Simulation summary

Task: estimate the HSE06 result for a F atom occupying a Si lattice site in FeSi-type ruthenium monosilicide (1 out of 16).
Answer: computed maximum bandgap in the neighbourhood of the Fermi energy 0.440 eV and computed E_gap (HOMO-LUMO) 0.000 eV
Measurements on undoped RuSi (P213) find a band gap of 0.26 eV (electrical transport).

Task: estimate the r2SCAN result for tetragonal TiAgZn6 (P4/mmm, tetragonal).
Answer: density of electronic states g(E) within roughly 0.4 eV on either side of the Fermi level 0.343 states/eV per atom

Q: What does HSE06@PBE give for a (010)-oriented surface of triclinic LiC2HO2 (P-1, triclinic) (film 4.7 angstroms in thickness)?
A: The CBM depth below vacuum is 2.8 eV.

Task: estimate the Hartree-Fock result for V substituting for Ti (site 1 of 2) in Ba4Ti3O10 (Fmm2) (1 in 6).
Answer: total spin magnetic moment of the cell 1 μB and maximum site-projected spin moment 0.904 μB

Q: What does BEEF-vdW give for orthorhombic nickel diphosphide (Pnnm, orthorhombic)?
A: The density of electronic states g(E) within roughly 0.4 eV on either side of the Fermi level is 0.268 states/eV per atom.

Task: estimate the PBEsol result for tetragonal Pd5PbSb (P4/mmm, tetragonal).
Answer: volume 17 Å^3/atom

Task: estimate the WC result for a (001)-oriented surface of orthorhombic TiNiP (Pnma, orthorhombic) (film 10.3 angstroms in thickness) (remark: doubtful: it includes the strain energy of another functional's geometry).
Answer: specific surface energy 2.6 J/m²

Q: What does PBEsol give for neutral O at an interstitial site in monoclinic Mo4S3Se2Te3 (Pm, monoclinic) (pure-element reservoirs, 24-atom supercell) (remark: doubtful: it includes the strain energy of another functional's geometry)?
A: The E_f is 0.5 eV.

Task: estimate the HSE06 result for a (100)-oriented surface of tetragonal Ti8In (I4/mmm, tetragonal) (film 4.4 angstroms in thickness).
Answer: WF 3.4 eV

Q: What does DD-RSH-CAM give for a Re atom occupying a Ti lattice site in ecandrewsite (zinc metatitanate) (1 out of 8) (remark: doubtful: differences from other cells or methods may come from unequal k-meshes, smearings or other settings)?
A: The maximum site-projected spin moment is 1.785 μB.

Task: estimate the PBEsol+SOC result for PuSe (Fm-3m).
Answer: net magnetic moment μ 2.5 μB per atom

Task: estimate the PET-OMAD-S (machine-learned potential) result for a neutral vacancy on the Ti sublattice (next to 5 Nb and 5 Ti) in tetragonal Ti3Nb2 (I4/mmm, tetragonal) (Nb-rich limit, 25-atom supercell).
Answer: E_f 1.6 eV

Task: estimate the LDA result for a (100)-oriented surface of tetragonal RbMoPO5Cl (P4/nmm, tetragonal) (film 9.7 angstroms in thickness).
Answer: ionisation energy 4.9 eV

Q: What does PET-OMAD-S+D3(BJ) (machine-learned potential) give for orthorhombic GaAl2PSb2 (Imm2, orthorhombic)?
A: The lowest Γ-point phonon frequency excluding acoustic modes (imaginary reported as negative) is 58.19 cm-1.

Task: estimate the r2SCAN result for an As atom occupying a Ge lattice site (6-fold site) in monoclinic Ni3Ge2 (P2/c, monoclinic) (1 out of 12).
Answer: density of electronic states g(E) within roughly 0.4 eV on either side of the Fermi level 0.489 states/eV per atom

Task: estimate the PBEsol result for a neutral Te-on-Sc antisite defect in rhombohedral Sc2SbTe (R-3m, rhombohedral) (supercell size: 28 atoms).
Answer: density of electronic states g(E) within roughly 0.4 eV on either side of the Fermi level 0.476 states/eV per atom

Task: estimate the LDA result for a (001)-oriented surface of monoclinic Sc2Mo2C3 (C2/m, monoclinic) (film 10.3 angstroms in thickness).
Answer: density of electronic states g(E) within roughly 0.2 eV on either side of the Fermi level 0.632 states/eV per atom

Q: What does WC give for orthorhombic CuPSe (Pnma, orthorhombic)?
A: The density of electronic states g(E) within roughly 0.4 eV on either side of the Fermi level is 0.209 states/eV per atom.

Q: What does optB88-vdW give for a Pt atom occupying a Pd lattice site in trigonal Y3PdAg2 (P-3m1, trigonal) (1 out of 6)?
A: The density of electronic states g(E) within roughly 0.4 eV on either side of the Fermi level is 0.735 states/eV per atom.

Task: estimate the PBEsol result for a neutral Co-on-Ga antisite (8-fold site) in FeCo4Ga3 (P4/mmm) (32-atom cell).
Answer: density of electronic states g(E) within roughly 0.4 eV on either side of the Fermi level 0.680 states/eV per atom, spin polarization near the Fermi level -21.40 % and maximum site-projected spin moment 2.807 μB

Task: estimate the rVV10 result for a Hf atom occupying a Nb lattice site (site 1 of 2) in hexagonal niobium diselenide (P6_3/mmc, hexagonal) (1 out of 12).
Answer: density of electronic states g(E) within roughly 0.4 eV on either side of the Fermi level 0.635 states/eV per atom

Q: What does r2SCAN give for the (010) surface of In2Al3P4Sb (Cm) (6.1 Å film)?
A: The specific surface energy is 0.8 J/m².

Task: estimate the HSE06 result for a neutral In-on-Ni antisite defect in tetragonal Zr2RhNiCu2In2 (P-4m2, tetragonal) (pure-element reservoirs, 32-atom supercell) (remark: doubtful: it includes the strain energy of another functional's geometry).
Answer: E_f 1.0 eV

Task: estimate the r2SCAN result for an Al atom occupying a Pd lattice site (4-fold site) in hexagonal Pd2Ge (x_Al = 8.33%).
Answer: density of electronic states g(E) within roughly 0.4 eV on either side of the Fermi level 0.274 states/eV per atom